## PbCO3 (P21/m, #11)
r²SCAN+rVV10 results
volume: 13.5 Å³/atom
experimental value: PbCO3 (Pnma): volume 13.50 Å³/atom (diffraction)